At the non-SCC DFTB (tight binding) level, 4H-SiC (P63mc before relaxation) shows an energy relative to the R3m structure of 3.43 meV/atom.
According to r2SCAN meta-GGA, InAl7 (space group P4/mmm) has a density of states within about 0.2 eV of the Fermi level of 0.362 states/eV per atom.
At the DFT (PBEsol) level, Sc2CdSnO6 (space group P-6m2) shows a lattice constant a of 3.528 Å, a lattice constant c of 12.20 Å, a density of 5.264 g/cm³ and a mean distance to the nearest neighbour of 2.047 Å.
At the DFT (PBE) level, Li6CS (space group P-6m2) (biaxially strained by +1.5% in the (0001) plane) shows a strain normal to the (0001) plane of -0.173 %.
At the MACE-MPA-0 (machine-learned potential) level, KH2N (space group I-4) shows a volume of 19.4 Å³ per atom. Experiment gives KH2N (P21/m) a volume of 13.86 Å³/atom (diffraction).
At the PET-MAD-S 1.6 (machine-learned potential) level, InGaN2 (space group R3m) (-3.6% biaxial strain in the (0001) plane) shows a volume of 12.7 Å³ per atom.
According to r2SCAN meta-GGA, Na2TaNbO6 (space group P4/mmm) has a volume of 12.3 Å³ per atom.
At the r²SCAN+D3(BJ) level, LiPO2 (space group P3m1) shows an electron effective mass of 1.27 electron masses.